DFT results

We ran PBE+U on Sr₈RuMn₃O₁₆ (space group I4/mmm, tetragonal) and found that its lattice parameter along the a axis is 5.547 Å and its c lattice constant is 25.08 Å.

When BaSrHfTiO₆ (space group P4/nmm, tetragonal) (-2.25% biaxial strain in the (001) plane) is calculated with PBEsol, the lattice parameter along the a axis is 5.601 Å, the c lattice constant is 8.139 Å, the mass density is 7.117 g/cm^3, the average nearest-neighbor distance is 2.133 Å, the shortest Ba nearest-neighbour distance is 2.801 Å and the longest center-to-vertex distance in the Ba coordination polyhedron is 2.878 Å.

We ran PBE+D3(BJ) on WMoSSe3 (space group P3m1) (-1% uniaxial strain along [11-20]) and found that its lattice parameter along the a axis is 3.243 Å, its c lattice constant is 12.60 Å, its mass density is 7.986 g/cm^3, its average nearest-neighbor distance is 2.486 Å, its shortest S nearest-neighbour distance is 2.407 Å and its longest center-to-vertex distance in the S coordination polyhedron is 2.414 Å.

We ran LDA on a two-dimensional structure of Bi₂AsSb₃Se₄Te₅ (-1.2% uniaxial strain along a shortest lattice vector) and found that its lattice parameter along the a axis is 4.041 Å, its lattice parameter b is 21.39 Å, its average nearest-neighbor distance is 2.867 Å, its geometric thickness (center to center of the outermost atoms) is 7.120 Å, its shortest Se nearest-neighbour distance is 2.765 Å and its longest center-to-vertex distance in the Se coordination polyhedron is 3.060 Å.

We ran PBEsol on Pb₂ZrNbO₆ (space group P4/mmm, tetragonal) and found that its lattice parameter along the a axis is 5.786 Å, its c lattice constant is 4.094 Å, its mass density is 8.416 g/cm^3, its average nearest-neighbor distance is 2.191 Å and its shortest interatomic distance involving Pb is 2.893 Å.

We ran PBE on Fe₂Co₄InSi (space group R3̄m, rhombohedral) and found that its lattice parameter along the a axis is 4.082 Å, its c lattice constant is 20.37 Å, its mass density is 8.306 g/cm^3, its average nearest-neighbor distance is 2.392 Å, its shortest Fe nearest-neighbour distance is 2.390 Å and its longest center-to-vertex distance in the Fe coordination polyhedron is 2.924 Å.

We ran r²SCAN+D3(BJ) on Ga₈Se₅S₃ (space group P3m1, trigonal) (-0.5% biaxial strain in the (0001) plane) and found that its lattice parameter along the a axis is 3.671 Å, its c lattice constant is 31.88 Å, its mass density is 4.681 g/cm^3, its average nearest-neighbor distance is 2.401 Å, its shortest Se nearest-neighbour distance is 2.431 Å and its longest center-to-vertex distance in the Se coordination polyhedron is 2.432 Å.

We ran LDA on InScZnO₄ (space group R3m, rhombohedral) (at 12 GPa) and found that its lattice parameter along the a axis is 3.315 Å, its c lattice constant is 25.35 Å, its mass density is 5.970 g/cm^3, its average nearest-neighbor distance is 1.967 Å, its shortest Zn nearest-neighbour distance is 1.907 Å and its longest center-to-vertex distance in the Zn coordination polyhedron is 1.966 Å.

We ran PBEsol on Cd₂TiSiO₆ (space group Fm3̄m, cubic) and found that its lattice parameter along the a axis is 7.398 Å, its mass density is 6.508 g/cm^3 and its average nearest-neighbor distance is 1.956 Å.

We ran PBEsol on CdCoO₃ (space group P4/mmm, tetragonal) (at 8 GPa) and found that its lattice parameter along the a axis is 3.585 Å, its c lattice constant is 3.819 Å, its mass density is 7.421 g/cm^3, its average nearest-neighbor distance is 1.964 Å, its shortest Co nearest-neighbour distance is 1.793 Å and its longest center-to-vertex distance in the Co coordination polyhedron is 1.909 Å.

We ran PBEsol on SnGeO4 (space group Cmmm) and found that its lattice parameter along the a axis is 6.451 Å, its lattice parameter b is 6.562 Å, its c lattice constant is 3.058 Å, its mass density is 6.551 g/cm^3 and its average nearest-neighbor distance is 1.929 Å.

We ran PBE on GaAlO3 (space group Cm) (at 10 GPa) and found that its lattice parameter along the a axis is 11.92 Å, its lattice parameter b is 2.964 Å, its c lattice constant is 5.697 Å, its mass density is 4.916 g/cm^3, its average nearest-neighbor distance is 1.818 Å and its shortest Ga nearest-neighbour distance is 1.818 Å.

We ran PBEsol on RbYCdN2 (space group P222) (+2.4% biaxial strain in the (100) plane) and found that its lattice parameter along the a axis is 5.879 Å, its lattice parameter b is 6.266 Å, its c lattice constant is 6.841 Å, its mass density is 4.148 g/cm^3, its average nearest-neighbor distance is 2.501 Å and its shortest Cd nearest-neighbour distance is 2.382 Å.

In the lab, Sb2Se3 (Pnma) shows a = 11.788, b = 3.979, c = 11.635 Å (300 K, powder XRD, on the paper's own axes). In the lab, unstrained Sb2Se3 (Pnma) shows a density of 5.848 g/cm³. We ran PBE+D3(BJ) on Sb2Se3 (space group Pnma) (-1% biaxial strain in the (100) plane) and found that its lattice parameter along the a axis is 11.79 Å, its lattice parameter b is 3.948 Å, its c lattice constant is 11.21 Å, its mass density is 6.114 g/cm^3, its average nearest-neighbor distance is 2.693 Å and its shortest Sb nearest-neighbour distance is 2.646 Å.

We ran PBEsol on SiGe (space group P3m1, trigonal) (-0.75% uniaxial strain along [0001]) and found that its lattice parameter along the a axis is 3.918 Å, its c lattice constant is 19.23 Å, its mass density is 3.924 g/cm^3, its average nearest-neighbor distance is 2.387 Å, its shortest Si nearest-neighbour distance is 2.357 Å and its longest center-to-vertex distance in the Si coordination polyhedron is 2.405 Å.

We ran PBE on Mg₂SnGeN₄ (space group Pc, monoclinic) (+0.75% biaxial strain in the (100) plane) and found that its lattice parameter along the a axis is 5.356 Å, its lattice parameter b is 6.870 Å, its c lattice constant is 5.786 Å, its mass density is 4.617 g/cm^3, its average nearest-neighbor distance is 1.988 Å and its shortest Sn nearest-neighbour distance is 2.062 Å.